Computed values

Pd₃Al [Pm-3m] by WC => volume 14.3 Å³/atom
BeCd₃Zn₆S₁₀ [Pm] by PET-MAD-S 1.6+D3(BJ) (machine-learned potential) => volume 20.3 Å³/atom
Mo3S4 [R-3] by non-SCC DFTB+LJ (tight binding) (remark: doubtful: it relaxed to a cell whose proportions differ from the given one's by over 8%) => volume 21.6 Å³/atom; vs experimental value: volume 18.99 Å³/atom (diffraction)
Zr₂NbSb [P4/mmm] by r2SCAN meta-GGA => volume 21.1 Å³/atom
C₄H₂₀Cl₆Ir₂O₆ [P-1] by HSE06+D3 => volume 11.1 Å³/atom
NbV5 [P-3m1], +2% uniaxial strain along [0001] by MACE-MPA-0 (machine-learned potential) => volume 14.2 Å³/atom
tetragonal BiOBr [P4/nmm] by SevenNet-0+D3(BJ) (machine-learned potential) => volume 20.7 Å³/atom; vs experimental value: volume 20.64 Å³/atom (diffraction)
Sn₃Ge₁₂Pb [P3m1] by BLYP => volume 29.7 Å³/atom
In₂ZrCl₆ [P-31m], at a pressure of 3 GPa by r²SCAN+rVV10 => volume 27.1 Å³/atom
Mo₂NbPtSe₈ [P2/m], at a pressure of 2 GPa by r²SCAN+rVV10 => volume 20.7 Å³/atom
UCoGa₅ [P4/mmm] by r²SCAN+rVV10 => volume 16.5 Å³/atom; vs experimental value: volume 17.24 Å³/atom (diffraction)
Fe6BSi2 [P-62m], +1.5% biaxial strain in the (0001) plane by PET-OMat-S (machine-learned potential) => volume 10.8 Å³/atom
AgCuHgSiSe₄ [I-4] by PET-OMAD-S (machine-learned potential) => volume 23.5 Å³/atom
Sr₂CdH₆ [P-3m1] by DFT-LDA => volume 11.8 Å³/atom
PtCu₆Tl [P-6m2] by r2SCAN meta-GGA => volume 13.4 Å³/atom
ScNi5 [P6/mmm] by GGA-PBEsol => volume 12.3 Å³/atom; vs experimental value: volume 12.34 Å³/atom (diffraction)